Q: What does DFT-PBEsol give for Be2C3 (Pnnm, No. 58)?
A: The cell volume per atom is 8.1 A^3/atom.

Task: estimate the DFT (LDA) result for MoP (P63/mmc) (+1% biaxial strain in the (0001) plane).
Answer: cell volume per atom 14.1 A^3/atom
When unstrained MoP (P-6m2) is measured, the volume is 14.35 Å³/atom (diffraction).

Q: What does SevenNet-l3i5 (machine-learned potential) give for Ba2Bi2O5 (P21/c, No. 14)?
A: The cell volume per atom is 20.0 A^3/atom.

Q: What does DFT (r2SCAN) give for ordered Cd0.5Zn0.5Te (P3m1, No. 156)?
A: The cell volume per atom is 31.8 A^3/atom.

Q: What does rVV10 give for Ti2PtNiCu2Al2 (P-4m2, No. 115)?
A: The cell volume per atom is 14.1 A^3/atom.

Task: estimate the DFT-PBEsol result for silver thiophosphate (I-42m, No. 121).
Answer: cell volume per atom 20.8 A^3/atom
Experimentally, Ag3PS4 (Pmn21) has a volume of 21.32 Å³/atom (diffraction).

Task: estimate the DFT (LDA) result for Pt2Al3 (P-3m1, No. 164) (uniaxial strain ∥ [0001]: +2.4%).
Answer: cell volume per atom 15.8 A^3/atom

Q: What does SCAN+rVV10 give for Hg2SeS (P-4m2)?
A: The cell volume per atom is 27.1 A^3/atom.

Task: estimate the hybrid DFT (HSE06) result for K2PdHg2Cl8 (C2/m) (+3% biaxial strain in the (100) plane).
Answer: cell volume per atom 30.9 A^3/atom

Task: estimate the MACE-MPA-0 (machine-learned potential) result for CoCu3Al8 (C222, No. 21).
Answer: cell volume per atom 14.6 A^3/atom

Q: What does DFT-PBEsol give for NiAgSn2 (P21/m, No. 11) (uniaxial strain ∥ [010]: -4.5%)?
A: The cell volume per atom is 18.7 A^3/atom.

Q: What does HSE06+D3 give for Ge2H4O2SSe (Pc, No. 7) (P = 2 GPa)?
A: The cell volume per atom is 13.5 A^3/atom.

Q: What does DFT-PBEsol give for La4As2SSe2 (C2/m, No. 12) (uniaxial strain ∥ [010]: +2%)?
A: The cell volume per atom is 27.4 A^3/atom.

Q: What does PET-OMat-S (machine-learned potential) give for Cu5Al6 (Immm, No. 71)?
A: The cell volume per atom is 14.0 A^3/atom.

Q: What does PET-MAD-S 1.6 (machine-learned potential) give for L12 NbCo3?
A: The cell volume per atom is 11.7 A^3/atom.

Q: What does HSE06+D3(BJ) give for borazine (BNH2) (P = 1 GPa)?
A: The cell volume per atom is 8.6 A^3/atom.
When BNH2 (P43212) at ambient pressure is measured, the volume is 10.14 Å³/atom (diffraction).

Q: What does PET-OMat-S (machine-learned potential) give for Co4Al3Si (P4/mmm, No. 123) (P = 2.5 GPa)?
A: The cell volume per atom is 11.2 A^3/atom.

Task: estimate the GFN1-xTB (tight binding) result for Pb4CdTe5 (I4/mmm, No. 139) (biaxially strained by -2% in the (001) plane).
Answer: cell volume per atom 28.8 A^3/atom

Task: estimate the PET-OMAD-S (machine-learned potential) result for In2Ga2N3As (P3m1, No. 156).
Answer: cell volume per atom 16.0 A^3/atom

Task: estimate the PET-OMat-S+D3(BJ) (machine-learned potential) result for C18H16Cl2N4Pd (P-1) (at 1 GPa).
Answer: cell volume per atom 9.8 A^3/atom
When C18H16Cl2N4Pd (P-1) at ambient pressure is measured, the volume is 10.83 Å³/atom (293 K, diffraction).

Task: estimate the DFT (r2SCAN) result for ScTiCu4In2 (P4/mmm) (P4/mmm order with 33% unlike pairs).
Answer: cell volume per atom 16.2 A^3/atom

Task: estimate the rVV10 result for C6H9N3S2 (P21, No. 4) (remark: doubtful: the cell isn't fully relaxed).
Answer: cell volume per atom 11.6 A^3/atom

Task: estimate the MACE-MPA-0 (machine-learned potential) result for SrCu2O3 (Pmmn, No. 59).
Answer: cell volume per atom 13.7 A^3/atom

Q: What does EAM (force field) give for Ti3Mo (Imma) (remark: doubtful: it relaxed to a cell whose proportions differ from the given one's by over 8%)?
A: The cell volume per atom is 17.1 A^3/atom.